Computed values

Ca4CuZn (P4/mmm) by r2SCAN => ρ0λ along c 14.44 10⁻¹⁶ Ω m²
ZnNbF6 (P312) by r2SCAN => V/N 12.8 Å³/atom
Cd7S5Se2 (R3m) by PBEsol => a-axis lattice constant 4.168 Å, length of lattice vector c 71.56 Å, theoretical density 5.113 g/cm^3, average nearest-neighbor distance ⟨dNN⟩ 2.541 Å
LiAlS2 (P-3m1) by r2SCAN => mh* (harmonic average over directions) 0.711 m_e
WMo (P21/m) by r²SCAN+SOC => density of states N(E) averaged over approximately EF ± 0.4 eV 0.503 states/eV per atom
Co2HfGa (P4/mmm), +1.5% biaxial strain in the (001) plane by HSE06 (remark: without LO-TO splitting) => highest phonon wavenumber at q = 0 (without LO–TO splitting) 232 cm-1
Al6P5As (C222) by PET-OMAD-S (machine-learned potential) => lowest ω_opt(Γ) (< 0 if imaginary) 103.3 cm-1, lattice thermal conductivity (κxx + κyy + κzz)/3 at 300 K 38.49 W/m-K, mean phonon thermal conductivity κph at 300 K, excluding phonon-isotope scattering 38.49 W/m-K
MgHfAs2 (R-3m) by SevenNet-l3i5 (machine-learned potential) => B0 77 GPa
FeIr7 (Fm-3m) by PBEsol (remark: not the ground state) => density of states N(E) averaged over approximately EF ± 0.2 eV 1.047 states/eV per atom, DOS spin polarization near EF 29.62 %, G_VRH 220.2 GPa, E_Hill 543.8 GPa, C11 563.0 GPa, C12 230.9 GPa
Hf4AlB2Te (P-6m2) by LDA (remark: doubtful: it includes the strain energy of another functional's geometry) => formation energy per atom -0.57 eV per atom
CsTlSe (C2/m) by PET-OMat-S (machine-learned potential) => G_VRH 4.27 GPa, E_Hill 11.45 GPa, Hill-averaged Poisson ratio 0.343, polycrystalline longitudinal sound velocity 1.840 km s⁻¹, polycrystalline shear wave velocity 0.900 km s⁻¹, θD from the mean sound velocity 85.42 K
TeS2 (C2) by GW (G0W0 from HSE06) => calculated direct band gap 3.211 eV
Ag5Sn (C2) by HSE06 (remark: without LO-TO splitting) => highest phonon wavenumber at q = 0 (without LO–TO splitting) 153 cm-1
BaSrLa2Zn4Si4 (C2/m) by HSE06 => formation energy per atom -0.57 eV per atom
HfV4 (C2/m), on the lattice of HfNb4 by r2SCAN (remark: without LO-TO splitting) => highest phonon wavenumber at q = 0 (without LO–TO splitting) 188 cm-1
La3Zn3SiGe2 (R32) by r2SCAN => V/N 23.0 Å³/atom
Rb4SSe (P4/mmm) by PET-MAD-S 1.6 (machine-learned potential) => V/N 41.0 Å³/atom
Ca2PtPd (P4/mmm) by PBEsol => V/N 20.4 Å³/atom
In2Ga3P4Sb (R3m), -1.6% biaxial strain in the (0001) plane by r2SCAN => V/N 23.5 Å³/atom
Bi2Sb2SeTe5 (C2/m) by rev-vdW-DF2 => V/N 32.9 Å³/atom
Cu2SnS3 (Imm2) by PET-MAD-S 1.6 (machine-learned potential) => V/N 20.0 Å³/atom; vs lab value: Cu2SnS3 (Cc): volume = 20.11 Å³/atom (diffraction)
Ta3Cu (Pm-3n) by LDA => V/N 15.9 Å³/atom
AgScSe2 (R-3m) by HSE06 => calculated bandgap energy 1.94 eV
LiZrSe2 (P-3m1), -0.75% uniaxial strain along [0001] by r²SCAN+SOC => V/N 20.1 Å³/atom
NiAsS (Pmn21) by r2SCAN => a-axis lattice constant 3.557 Å, b lattice parameter 4.686 Å, length of lattice vector c 5.641 Å, theoretical density 5.852 g/cm^3, average nearest-neighbor distance ⟨dNN⟩ 2.302 Å; vs lab value: NiAsS (gersdorffite, P213): density = 5.9 g/cm³ (average for mineral)
SrPdAg4 (F-43m) by BLYP => formation energy per atom -0.29 eV per atom
KLiMgS2 (I-4m2) by HSE06 => calculated direct band gap 4.500 eV
BeMg2Zn2Te5 (R3m) by PBEsol => lowest ω_opt(Γ) (< 0 if imaginary) 24.66 cm-1, ε∞ (isotropic average) 7.294, long-wavelength refractive index n∞ averaged over polarisation directions 2.701
MgAuZn2Se4 (I-42m), +1.2% biaxial strain in the (001) plane by BLYP => calculated bandgap energy 0.00 eV
In5Ga2As7 (I-4m2) by AK13 => calculated direct band gap 0.666 eV
Au7Ge (Fm-3m) by r²SCAN+rVV10 => density of states N(E) averaged over approximately EF ± 0.2 eV 0.259 states/eV per atom
BaHgO2 (P63/mmc) by r2SCAN => calculated direct band gap 2.969 eV